Calculated properties

With rev-vdW-DF2, we obtain for trigonal STeTi (space group #156) (on the lattice of HfSTe) (remark: doubtful: the gap is so narrow that the bands may be crossed or inverted) a calculated smallest direct gap of 0.396 eV.
With PBEsol, we obtain for dolomite-type C2CdMgO6 (space group #148) a volume of 10.3 Å³ per atom. Experiment gives C2CdMgO6 (R-3) a volume of 10.30 Å³/atom (diffraction).